First-principles data

tetragonal BaCuGa (space group P4/nmm, No. 129) / MACE-MPA-0 (machine-learned potential) / formation energy: -0.26 eV per atom
YAlN2 (space group C2/m) / DFT (LDA) / formation energy: -1.62 eV per atom
orthorhombic NiTeSe (space group Pmn21, No. 31) / DFT (LDA) / density of electronic states g(E) within roughly 0.2 eV on either side of the Fermi level: 0.533 states/eV per atom
monoclinic Cd2Si2PSb3 (space group C2, No. 5) / mBEEF / theoretical direct band gap: 0.841 eV
tetragonal Li4BaN2 (space group I41/amd, No. 141) / r²SCAN0 / theoretical band gap: 2.52 eV
trigonal HfVBr6 (space group P-31m, No. 162) / rVV10 / volume per atom: 29.7 Å³ per atom
monoclinic MoSSe (space group Cm, No. 8), biaxial ε∥ = +1.5%, (100) plane / GW (G₀W₀@r²SCAN) / theoretical direct band gap: 1.778 eV
rhombohedral Ga4B3P7 (space group R3m, No. 160) / DFT-r2SCAN / effective mass of electrons: 0.31 mₑ
tetragonal Ru2GeAl (space group P4/mmm, No. 123) / DFT-PBEsol / formation energy: -0.50 eV per atom
orthorhombic W2IrNi (space group Pmm2, No. 25), +3% axial strain in the [100] direction / DFT-r2SCAN / lattice parameter a: 2.809 Å / b lattice parameter: 4.321 Å / lattice parameter c: 4.711 Å / ρ_calc: 17.96 g/cc / avg. NN distance rNN: 2.672 Å / shortest W–neighbor distance in the first coordination shell: 2.662 Å
tetragonal MgZn2O3 (space group I-4m2, No. 119), under 15 GPa / M06-SX / theoretical direct band gap: 3.792 eV [observed: MgZn2O3 (alloy, P63mc): band gap 3.99 eV (film, optical transmission)]
tetragonal Ti8NbVCo2 (space group I4/mmm, No. 139), biaxial ε∥ = +3%, (001) plane / MS-B86bl / density of electronic states g(E) within roughly 0.4 eV on either side of the Fermi level: 1.534 states/eV per atom